DFT results

rhombohedral Nb2CN (space group R-3m, #166), +0.5% biaxial strain in the (10-10) plane
functional: PBEsol
density of states within about 0.2 eV of the Fermi energy: 0.317 states/eV per atom
average Fermi velocity: 7.347 10⁵ m/s
E_strained − E_unstrained: 0.936 meV atom⁻¹
mean in-plane stress σ∥ (positive = tensile): 2.997 GPa

hexagonal Au2Al (space group P63/mmc, #194)
functional: r2SCAN+rVV10
remark: doubtful: it includes the strain energy of another functional's geometry
ΔHf: -0.24 eV per atom
measured: Au2Al (γ): formation enthalpy = -104.7 kJ/mol

tetragonal CuSnO2 (space group P4mm, #99)
functional: PBE+D3(BJ)
ρ: 5.815 g/cm3
mean distance to the closest neighbouring atom: 2.032 Å
a-axis length: 3.847 Å
unit cell dimension c: 4.133 Å
average distance from the Cu site to its 4 nearest neighbors: 1.955 Å

SnBi2Te4, 2D sheet, on the lattice of GeBi2Te4
functional: PBEsol
mean distance to the closest neighbouring atom: 3.060 Å
out-of-plane distance between the outermost atoms: 11.39 Å
average distance from the Sn site to its 6 nearest neighbors: 3.108 Å

orthorhombic ordered Mg0.5Zn0.5S0.75Se0.25 (space group Amm2, #38), -1% biaxial strain in the (100) plane
functional: PET-OMat-S+D3(BJ) (machine-learned potential)
volume: 21.4 A^3/atom

cubic PbTiO3, at 8 GPa
functional: PET-OMat-S (machine-learned potential)
remark: without LO-TO splitting
top zone-centre optical mode: 505 cm⁻¹
measured: PbTiO3 (tetragonal perovskite, P4mm) at ambient pressure: highest zone-centre phonon = 626.8 cm⁻¹ (ceramic, 300 K, unpolarised Raman)

TiCrC (space group P3m1)
functional: SevenNet-0 (machine-learned potential)
remark: without LO-TO splitting
top zone-centre optical mode: 602 cm⁻¹

tetragonal AgCuAu (space group I4mm, #107)
functional: PBE
ΔHf: -0.01 eV per atom

tetragonal LiCu6Cd (space group P4/mmm, #123)
functional: PBE
density of states within about 0.2 eV of the Fermi energy: 0.314 states/eV per atom

TiO2(B)
functional: PBE
conduction-band effective mass: 2.04 mₑ
measured: TiO2 (anatase, I41/amd): electron mass = 1 m_e (smallest effective mass, slightly oxygen-deficient)

monoclinic CoSb2 (space group P21/c), +1% uniaxial strain along [100], other dimensions held
functional: PBE
theoretical Eg: 0.00 eV
measured: unstrained CoSb2 (P21/c): band gap = 0.17 eV (thermal gap)

orthorhombic CrTiHfN3 (space group Imm2, #44), +2% biaxial strain in the (001) plane, other dimensions held
functional: BLYP
magnetic moment: 0.33 μB per atom

YLuSi2O7 (space group C2)
functional: HSEsol
theoretical Eg (direct): 6.463 eV

tetragonal ordered Mg0.5Zn0.5O (space group P-4m2, #115), +2.4% biaxial strain in the (100) plane
functional: PBE
E_strained − E_unstrained: 9.203 meV atom⁻¹
mean in-plane stress σ∥ (positive = tensile): 5.123 GPa

B2 TiRu (space group Pm-3m), +3% uniaxial strain along [001]
functional: LDA
lowest zone-center optical phonon frequency (negative if imaginary): 218.7 cm⁻¹

trigonal NbW2MoS8 (space group P3m1, #156), -0.8% biaxial strain in the (0001) plane
functional: PBE+D3(BJ)
E_strained − E_unstrained: 2.149 meV atom⁻¹
mean in-plane stress σ∥ (positive = tensile): -2.307 GPa

Ru2FeSn (space group Fm-3m)
functional: WC
density of states within about 0.2 eV of the Fermi energy: 0.613 states/eV per atom
average Fermi velocity: 3.544 10⁵ m/s
spin polarization around the Fermi energy: 62.50 %
largest local spin magnetic moment μ_spin: 3.169 μ_B
measured: ordered moment = 3.16 μB (for Fe, at 15 K, by neutron diffraction, on a powder)

Ti2NbN3 (space group C2/m)
functional: PET-MAD-S 1.6 (machine-learned potential)
remark: without LO-TO splitting
top zone-centre optical mode: 603 cm⁻¹

Zr2Ti2CN3 (space group R-3m), +1.5% biaxial strain in the (0001) plane
functional: r²SCAN
theoretical Eg: 0.00 eV

cubic ordered Cd0.5Zn0.5Al2O4 (space group F-43m, #216)
functional: PBE0@PBE
theoretical Eg (direct): 5.491 eV

tetragonal LaNiPS (space group P4/nmm, #129)
functional: MACE-MPA-0 (machine-learned potential)
remark: doubtful: it relaxed to a cell whose proportions differ from the given one's by over 8%
lowest zone-center optical phonon frequency (negative if imaginary): -108.9 cm⁻¹

HfMoN2 (space group P-6m2), +0.8% biaxial strain in the (10-10) plane
functional: MACE-MPA-0 (machine-learned potential)
volume: 11.1 A^3/atom

trigonal ordered WSe1.5Te0.5 (space group P3m1, #156)
functional: MS2
theoretical Eg: 0.94 eV

tetragonal BaTaPO2 (space group P4/mmm, #123)
functional: MS2
theoretical Eg: 0.00 eV